r²SCAN run on Zr2CS MAX phase (P63/mmc), (11-20) surface, 5.1 Å film finished: workfunction = 3.2 eV
r²SCAN run on GaP (gallium phosphide) (P3m1) finished: calculated maximum bandgap in the neighbourhood of the Fermi energy = 1.795 eV, calculated E_LUMO − E_HOMO = 1.795 eV; vs lab value: GaP (F-43m): band gap 2.25 eV (p-type)
GGA-PBEsol run on Pb2Ge5Si5 (P3m1), neutral Si vacancy (site 5 of 5), 36-atom cell finished: N(E) within ~0.4 eV of E_F = 0.204 states/eV per atom
GGA-PBE run on LaKTe2 (R-3m) finished: a-axis length = 4.722 angstrom, c-axis length = 24.67 angstrom; vs lab value: a = 4.666 Å (single crystal, single-crystal X-ray diffraction)
SevenNet-l3i5+D3(BJ) (machine-learned potential) run on RbCsFCl (P4mm), (110) face, 12.6 Å thick film finished: surface formation energy = 0.2 J/m^2
GGA-PBE run on HfSnO4, (010) film, about 10 Å thick ({110} on the underlying tetragonal axes), with S for the outermost O finished: workfunction = 5.3 eV
GGA-PBE run on anti-NiAs-type niobium nitride, (10-10) face, 7.7 Å thick film (remark: doubtful: it includes the strain energy of another functional's geometry) finished: surface formation energy = 2.3 J/m^2
LDA run on MoB (molybdenum monoboride) (I41/amd), (110) face, 5.5 Å thick film finished: workfunction = 5.2 eV